First-principles data

## La2Rh4NiPdB2 in I4/mmm
HISS results
min. optical phonon freq. at Γ (imag. as negative): 69.56 cm-1

## orthorhombic Ta₅Pt in Cmmm
DFT-HSE06 results
min. optical phonon freq. at Γ (imag. as negative): 102.4 cm-1

## thortveitite-type Sc₂Ge₂O₇
r2SCAN+D3(BJ) results
min. optical phonon freq. at Γ (imag. as negative): 11.11 cm-1
⟨ε∞⟩: 3.575
n∞ (orientational average): 1.891
lab value: refractive index 1.847

## rock-salt TiC in Fm-3m, uniaxial strain ∥ [001]: -1.5%
DFT-HSE06 results
min. optical phonon freq. at Γ (imag. as negative): 520.8 cm-1

## rhombohedral La₂AgC in R-3m
MACE-MPA-0 (machine-learned potential) results
min. optical phonon freq. at Γ (imag. as negative): 56.46 cm-1

## hexagonal ZrRuZn in P-62m
PET-OMat-S (machine-learned potential) results
min. optical phonon freq. at Γ (imag. as negative): 79.19 cm-1

## rhombohedral Ta₆CSb in R-3
DFT-PBEsol results
min. optical phonon freq. at Γ (imag. as negative): 70.63 cm-1

## full-Heusler LuPd₂Sn
DFT-PBEsol results
min. optical phonon freq. at Γ (imag. as negative): 77.99 cm-1
λ: 0.767
300 K electron mean free path: 4.034 nm
lab value: electron–phonon coupling constant 0.58 (polycrystal, by McMillan's formula, inverted McMillan formula from Tc and the Debye temperature)

## orthorhombic CuGaSeTe in I2₁2₁2₁
DFT-r2SCAN results
min. optical phonon freq. at Γ (imag. as negative): 59.79 cm-1

## monoclinic LuFCl₂ in C2/c, at 8 gigapascals
DFT-PBEsol results
min. optical phonon freq. at Γ (imag. as negative): 93.73 cm-1
⟨ε∞⟩: 3.857
n∞ (orientational average): 1.964

## trigonal Ti₂Sn₃S₁₀ in P-3m1, at the lattice parameters of Hf₂Sn₃S₁₀
HSE06+D3(BJ) results
min. optical phonon freq. at Γ (imag. as negative): 16.84 cm-1

## orthorhombic BaV₂O₆ in Pbam, at the lattice parameters of BaNb₂O₆
DFT-PBEsol results
min. optical phonon freq. at Γ (imag. as negative): -481.4 cm-1

## orthorhombic K₃RbBr₄ in Cmmm, at the lattice parameters of K₃RbCl₄
r2SCAN+D4 results
min. optical phonon freq. at Γ (imag. as negative): 29.19 cm-1
⟨ε∞⟩: 2.627
n∞ (orientational average): 1.621

## rhombohedral ScAlN₂ in R3m, at 6 gigapascals
DFT-r2SCAN results
min. optical phonon freq. at Γ (imag. as negative): 164.4 cm-1
average κL at 300 K: 88.64 W/(m·K)
lattice thermal conductivity perpendicular to the c axis at 300 K: 105.5 W/(m·K)
lattice thermal conductivity κL along c at 300 K: 54.86 W/(m·K)
orientation-averaged phonon thermal conductivity at 300 K for isotopically pure material: 88.71 W/(m·K)

## rhombohedral Pb₂Ge₃S₂Se₃ in R3m, at 0.5 gigapascals
DFT-PBEsol results
min. optical phonon freq. at Γ (imag. as negative): -58.39 cm-1

## MgCdZnTe3 in P1
MACE-MPA-0+D3(BJ) (machine-learned potential) results
min. optical phonon freq. at Γ (imag. as negative): 29.11 cm-1

## trigonal As₂Se₃ in P-3m1, at 1 gigapascals
rev-vdW-DF2 results
min. optical phonon freq. at Γ (imag. as negative): 68.25 cm-1

## SrMgZn2Ge2 in P-3m1
DFT-r2SCAN results
min. optical phonon freq. at Γ (imag. as negative): 48.91 cm-1

## In2GaAl3Sb6 in P3m1
PET-OMat-S (machine-learned potential) results
min. optical phonon freq. at Γ (imag. as negative): 24.59 cm-1
average κL at 300 K: 9.230 W/(m·K)
lattice thermal conductivity perpendicular to the c axis at 300 K: 10.77 W/(m·K)
lattice thermal conductivity κL along c at 300 K: 6.146 W/(m·K)
orientation-averaged phonon thermal conductivity at 300 K for isotopically pure material: 9.337 W/(m·K)

## monoclinic V₂WO₈ in Cm
MACE-MPA-0 (machine-learned potential) results
min. optical phonon freq. at Γ (imag. as negative): 59.07 cm-1

## orthorhombic V₉Ti₂Re in Cmmm, under biaxial strain of +1% in the (010) plane
PET-OMat-S (machine-learned potential) results
min. optical phonon freq. at Γ (imag. as negative): 122.5 cm-1

## trigonal NbZrC in P3m1
DFT-PBEsol results
min. optical phonon freq. at Γ (imag. as negative): 156.8 cm-1

## orthorhombic Sc₃GeSe₂ in Immm
MACE-MPA-0 (machine-learned potential) results
min. optical phonon freq. at Γ (imag. as negative): 93.75 cm-1

## rhombohedral Sc₅InYN₇ in R3m
PET-OMat-S+D3(BJ) (machine-learned potential) results
min. optical phonon freq. at Γ (imag. as negative): 76.04 cm-1
average κL at 300 K: 11.63 W/(m·K)
lattice thermal conductivity perpendicular to the c axis at 300 K: 12.96 W/(m·K)
lattice thermal conductivity κL along c at 300 K: 8.989 W/(m·K)
orientation-averaged phonon thermal conductivity at 300 K for isotopically pure material: 11.64 W/(m·K)